- CuPd5Se8 (F-43m): DFT (r2SCAN) volume 20.7 Å³ per atom
- CoSbSe (P2/m): DFT (LDA) volume 17.8 Å³ per atom
- trigonal La2GdO3 (P-3m1): hybrid DFT (HSE06) volume 16.1 Å³ per atom
- orthorhombic YMgO (Cmce): DFT (r2SCAN) volume 21.0 Å³ per atom
- monoclinic Ho4Te3S4 (C2/m): r2SCAN+rVV10 volume 26.9 Å³ per atom
- orthorhombic Ba2As2S5 (Pca21): r2SCAN+rVV10 volume 26.5 Å³ per atom [observed: volume 26.64 Å³/atom (diffraction)]
- Li4SrN2 (I41/amd): DFT (r2SCAN) volume 13.8 Å³ per atom
- T1-phase NaNbO3: DFT (r2SCAN) volume 11.8 Å³ per atom [observed: NaNbO3 (Pbcm): volume 11.92 Å³/atom (diffraction)]